Ba2YbTaO6 [Fm-3m] / HSEsol / length of lattice vector a 8.327 Å; vs measured: a = 8.39 Å (diffraction)
osmium (Os) [P63/mmc] / r2SCAN meta-GGA / cohesive energy E_coh 8.12 eV atom⁻¹; vs measured: cohesive energy = 8.12 eV per atom (enthalpy of atomisation at 298 K)
CuTlSe2 [I-42d] / OFR2 / length of lattice vector a 5.847 Å / lattice parameter c 11.760 Å; vs measured: a = 5.844, c = 11.65 Å (chalcopyrite, L.T., 298 K)
CsCl-type CdTm / rVV10 / atomic volume 25.5 Å³/atom; vs measured: volume = 24.21 Å³/atom (diffraction)
alpha-trimanganese tetroxide / r2SCAN+U / length of lattice vector a 5.780 Å / lattice parameter c 9.480 Å; vs measured: a = 5.762, c = 9.47 Å (hausmannite)
C15 Mo2Zr [Fd-3m] / revPBE / length of lattice vector a 7.641 Å; vs measured: a = 7.596 Å (C15)
B4 zinc(II) oxide / SCAN / ΔEf -1.62 eV atom⁻¹; vs measured: formation enthalpy = -350 kJ/mol, or -1.81 eV/atom (wurtzite, 300 K)
RhCeAs [Pnma] / PBE+D3 / total magnetic moment per atom 0.00 μB/atom